According to HSE06, the hafnium titanium nickel silicide HfTiNi2Si2 (space group R3m) ((0001) biaxial strain, ε = -1.5%) has a CBM effective mass of 0.57 m_0.
At the HSE06 level, Ag2SnGeSi2P6 (space group P1) (P1 order with 57% unlike pairs) (remark: doubtful: it includes the strain energy of another functional's geometry) shows an energy relative to the P1 ordering with 71% unlike pairs of 0.788 meV/atom.
At the HSEsol level, boron monosulfide (BS) (space group Fmm2) shows a calculated bandgap of 2.8 eV. In experiments on BS (rhombohedral layered r-BS, R-3m), the band gap is 3.1 eV (powder, 300 K, UV-visible absorption spectroscopy).
According to PBEsol, Hf2Fe2In intermetallic (space group P4/mbm) (constrained to the Ti2Fe2In lattice) has a DOS within ~0.2 eV of EF of 0.867 states/eV per atom, a spin polarisation of the electronic states near the Fermi level of -23.55 %, a largest local spin magnetic moment μ_spin of 1.215 Bohr magnetons, a magnetocrystalline anisotropy energy E_MCA (positive favors an easy axis) of 0.042 meV/atom, an E_MCA/V (easy axis positive) of 0.458 MJ/m³ and an orbital moment of the most magnetic element of 0.057 Bohr magnetons.
At the LDA level, IrCoAl2 (space group P4/mmm) (+2% biaxial strain in the (001) plane) shows a magnetic moment per atom of 0.0 μB per atom.
According to r2SCAN, HgCd3S3Te (space group R3m) has an arithmetic mean of the Voigt and Reuss shear moduli of 15.07 GPa, an aggregate Young's modulus Y (VRH) of 41.34 GPa, an elastic modulus C11 of 79.62 GPa, an elastic modulus C12 of 43.23 GPa, an elastic modulus C13 of 38.23 GPa and an elastic modulus C33 of 84.89 GPa.
According to HSE06, TaNi7 (space group P-6m2) (remark: doubtful: a missing or small moment may come from starting with too little spin, or none) has an arithmetic mean of the Voigt and Reuss shear moduli of 84.71 GPa, an aggregate Young's modulus Y (VRH) of 225.6 GPa, an elastic modulus C11 of 350.1 GPa, an elastic modulus C12 of 173.5 GPa, an elastic modulus C13 of 140.4 GPa and an elastic modulus C33 of 400.1 GPa.
According to HSE06, In2B3P4Sb (space group Cm) has a calculated bandgap of 0.5 eV.
According to SCAN, K3TeF (space group Pm-3m) has a V/N of 29 Å^3/atom.
According to HISS, Ti2Nb2Cu3 intermetallic (space group P3m1) has a DOS within ~0.2 eV of EF of 0.730 states/eV per atom.
According to PET-OMat-S (machine-learned potential), Cd3Zn2Se3Te2 (space group Cm) (ε_[100] = -2.25%, uniaxial) has an E_strained − E_unstrained of 2.706 meV/atom and a uniaxial stress σ (positive in tension) of -1.270 GPa.
According to r2SCAN, the barium iridium zinc selenide Ba2IrZnSe6 (space group Fm-3m) has a V/N of 26 Å^3/atom.
According to LAK, the cesium sodium oxide CsNaO2 (space group C2/c) has a CBM effective mass of 0.74 m_0.
According to r2SCAN, the sodium terbium telluride NaTbTe2 (space group R-3m) has a magnetic moment per atom of 1.5 μB per atom.
At the mBEEF level, WMoRuIr5 intermetallic (space group Pmm2) (remark: doubtful: it includes the strain energy of another functional's geometry) shows a ΔEf of -0.3 eV atom⁻¹.
According to HSE06, CdAl4As2P2S (space group Pm) ((001) biaxial strain, ε = -1.5%) has a calculated minimum direct band gap of 2.240 eV, an E_strained − E_unstrained of 5.434 meV/atom and an avg. in-plane stress (+ = tension) of -2.595 GPa.
At the r2SCAN level, NaLi2CrO4 (space group I-42m) shows a V/N of 11 Å^3/atom.
At the optB88-vdW level, V2Cu intermetallic (space group Fmmm) ((001)-plane biaxial strain: +2.4%, cell clamped out of plane) (remark: doubtful: the k-mesh, or the interpolation on it, may be too coarse) shows a DOS within ~0.2 eV of EF of 0.892 states/eV per atom.
According to AM05, zinc-blende mercury telluride has a relative energy vs. the P63/mmc polymorph of -155.8 meV/atom.
At the LDA level, the rubidium potassium sodium arsenide Rb4KNaAs2 (space group P-6m2) (constrained to the Rb4KNaSb2 lattice) shows a DOS within ~0.2 eV of EF of 0.693 states/eV per atom.
At the LDA level, Ca2MnI6 (space group P-31m) shows a largest local spin magnetic moment μ_spin of 4.176 Bohr magnetons, a magnetocrystalline anisotropy energy E_MCA (positive favors an easy axis) of -0.010 meV/atom, an E_MCA/V (easy axis positive) of -0.044 MJ/m³ and an orbital moment of the most magnetic element of 0.041 Bohr magnetons.
At the SG4 level, the gold tantalum fluoride AuTaF6 (space group P4_2/mcm) shows a V/N of 15 Å^3/atom.
According to r2SCAN, Ca2Cu2AsSb (space group P-6m2) has a DOS within ~0.4 eV of EF of 0.214 states/eV per atom.
According to HSE06, the chromium palladium telluride Cr2PdTe6 (space group P-31m) (under 8 GPa pressure) has a DOS within ~0.2 eV of EF of 0.262 states/eV per atom, a spin polarisation of the electronic states near the Fermi level of 16.75 % and a largest local spin magnetic moment μ_spin of 3.003 Bohr magnetons.